Simulation summary

SevenNet-l3i5 (machine-learned potential) predicts that TiW$_{2}$NbC$_{4}$ (Pmm2, #25) (at p = 5 GPa) has a V/N of 10.5 Å^3/atom.

EAM (force field) gives NiPd (P-3m1, #164) a V/N of 13.2 Å^3/atom.

As measured, KNbO3 (P4mm) has a volume of 12.98 Å³/atom (diffraction). DFT (r2SCAN) predicts that KNbO$_{3}$ (P4mm, #99) has a V/N of 13.0 Å^3/atom.

PET-OMat-S (machine-learned potential) gives Mg$_{3}$Pt$_{3}$As$_{4}$ (P-43m, #215) a V/N of 21.6 Å^3/atom.

DFT-PBEsol predicts that TaNb$_{5}$N$_{6}$ (P-62m, #189) (+0.8% (0001) biaxial strain) has a V/N of 10.5 Å^3/atom.

MACE-MPA-0+D3(BJ) (machine-learned potential) gives ordered GaSe$_{0.5}$S$_{0.5}$ (P-6m2, #187) (ordered, space group P-6m2, 0% unlike pairs) a V/N of 23.4 Å^3/atom.

DFT-PBEsol predicts that CoNiSb$_{6}$ (C2/m, #12) (-1% (001) biaxial strain) has a V/N of 23.4 Å^3/atom.

DFT (r2SCAN) predicts that La3YO6 (Pm) has a V/N of 15.7 Å^3/atom.

DFT-PBEsol gives Al2SeS (Pmn21) a V/N of 24.2 Å^3/atom.

In experiments on Si3N4 (P63/m) at ambient pressure, the volume is 10.40 Å³/atom (295 K, diffraction). DFT (r2SCAN) gives Si$_{3}$N$_{4}$ (P6$_{3}$/m, #176) (optimized under 15 GPa with P63 as input) a V/N of 9.9 Å^3/atom.

WC predicts that CuAu-ordered InGaP2 (P-4m2) has a V/N of 23.1 Å^3/atom.

DFT (LDA) predicts that Sc2AlY3N6 (P2/m) has a V/N of 12.0 Å^3/atom.

rigid-ion Morse (force field) gives ordered Mg$_{0.5}$Zn$_{0.5}$O (R3m, #160) (+2.4% (0001) biaxial strain) a V/N of 12.2 Å^3/atom.

DFT (LDA) gives TaPtS$_{4}$ (P2/m, #10) a V/N of 18.4 Å^3/atom.

GFN1-xTB (tight binding) gives ordered InP$_{0.4}$As$_{0.4}$Sb$_{0.2}$ (Imm2, #44) a V/N of 28.6 Å^3/atom.

MACE-MPA-0 (machine-learned potential) gives SrAu$_{2}$Se$_{4}$ (I4$_{1}$/a, #88) a V/N of 27.2 Å^3/atom.